Calculated properties

1. ordered In2S1.5Te1.5 (P2/m, no. 10): hybrid DFT (HSE06) computed electronic band gap 0.00 eV
2. CoNiAl (F-43m): LAK magnetization M 0.77 Bohr magnetons per atom
3. SnSiO4 (I41/amd): WC volume 10.9 Å^3/atom
4. ZrV3N4 (Pm-3m), on the lattice of Hf3ZrN4: DFT (LDA) average DOS within approximately ±0.2 eV of the Fermi level 1.060 states/eV per atom, degree of spin polarisation around EF 29.09 %, max. atomic spin moment ms 0.573 μB
5. Nb3AsP2 (Cm, no. 8), Cm configuration, 42% heteroatomic pairs: DFT (r2SCAN) (remark: doubtful: it includes the strain energy of another functional's geometry) formation energy from the elements -0.95 eV per atom
6. Y2NP (R-3m), -0.8% uniaxial strain along [1-100]: DFT-PBEsol ⟨ε⊥⟩ 0.225 %
7. Au3AgIn (P3m1, no. 156), under biaxial strain of -1% in the (0001) plane: PET-OMat-S (machine-learned potential) volume 20.9 Å^3/atom
8. Ba3ZrTi2O9 (Pmm2), at 2.5 GPa: PW91 computed electronic band gap 2.17 eV
9. In6P3As2Sb (P-4m2, no. 115), -2.4% strain applied along the [110] axis: GFN1-xTB (tight binding) volume 28.0 Å^3/atom
10. ScNbSn4 (I422, no. 97): DFT-PBEsol average DOS within approximately ±0.2 eV of the Fermi level 0.726 states/eV per atom
11. TaWC (P3m1): PET-OMAD-S (machine-learned potential) formation energy from the elements -0.37 eV per atom
12. VOBr, free-standing 2D crystal, uniaxial Δa/a0 = +2%, with a the shortest lattice vector: DFT-PBE magnetization M 0.67 Bohr magnetons per atom
13. InGaPAs (R3m), +1.5% uniaxial strain along [0001]: HSEsol computed electronic band gap 0.53 eV
14. GaAl2AsSb2 (Imm2, no. 44), P = 6 GPa: GW (G0W0 from PBE) computed electronic band gap 1.35 eV
15. CaHfNi10 (P6/mmm, no. 191): PET-OMat-S (machine-learned potential) bulk modulus K 157 GPa
16. HfSi5C6 (P3m1, no. 156): DFT-PBEsol volume 11.1 Å^3/atom
17. sigma-phase Ta2Al, +1% strain applied along the [110] axis: DFT-PBEsol volume 16.8 Å^3/atom
18. shandite Co3Sn2S2, (0001) in-plane biaxial strain of +1%, no out-of-plane cell relaxation: MACE-MPA-0 (machine-learned potential) total energy per atom referenced to zero strain 2.466 meV per atom, mean in-plane stress σ∥ (positive = tensile) 2.448 GPa
19. Cs4TlNbBr12 (R-3m, no. 166): SevenNet-l3i5 (machine-learned potential) bulk modulus K 7 GPa
20. GaB2AsSb2 (P3m1, no. 156): PET-OMat-S (machine-learned potential) (remark: without LO-TO splitting) highest-frequency Γ mode without LO–TO splitting 608 cm^-1
21. β-LiAsSe2: PET-MAD-S 1.6 (machine-learned potential) volume 22.8 Å^3/atom; vs measured: volume = 21.74 Å³/atom (100 K, diffraction)
22. HfCrN2 (P-6m2): RPBE magnetization M 0.52 Bohr magnetons per atom
23. In5GaP6 (P-4m2, no. 115), +1% strain applied along the [001] axis: DFT-PBEsol computed electronic band gap 0.61 eV
24. Cs2AuF4 (I4/mmm), +2.4% biaxial strain in the (001) plane, other dimensions held: DFT (LDA) average DOS within approximately ±0.2 eV of the Fermi level 0.329 states/eV per atom
25. ordered SrZr0.5Hf0.5O3 (P4/mcc, no. 124): MACE-MPA-0+D3(BJ) (machine-learned potential) volume 13.9 Å^3/atom
26. PdNi3Ge4 (Pm, no. 6): PET-OMat-S (machine-learned potential) volume 14.4 Å^3/atom
27. B2 NiAl (Pm-3m, no. 221): TPSS volume 11.8 Å^3/atom; vs measured: volume = 11.96 Å³/atom (diffraction)
28. Ga3AlP4 (Pmm2), -2% uniaxial strain along [001]: DFT-PBE maximum first-shell Al–neighbour separation r_max 2.374 Å, ⟨ε⊥⟩ 0.624 %
29. ScAl3O6 (Cm, no. 8), under biaxial strain of -0.5% in the (100) plane: DFT-PBE (remark: doubtful) electron effective mass m* 1.75 m_0
30. Mg2Bi (P-6m2, no. 187): DFT (r2SCAN) volume 25.9 Å^3/atom
31. CsCoF3 (C2): PBE+U volume 17.4 Å^3/atom; vs measured: CsCoF3 (R-3m): volume = 16.69 Å³/atom (diffraction)
32. Cs2LiInCl6 (P4/mmm, no. 123), +2.4% strain applied along the [110] axis: DFT-PBEsol total energy per atom referenced to zero strain 1.828 meV per atom, uniaxial stress (+ tensile, − compressive) 0.905 GPa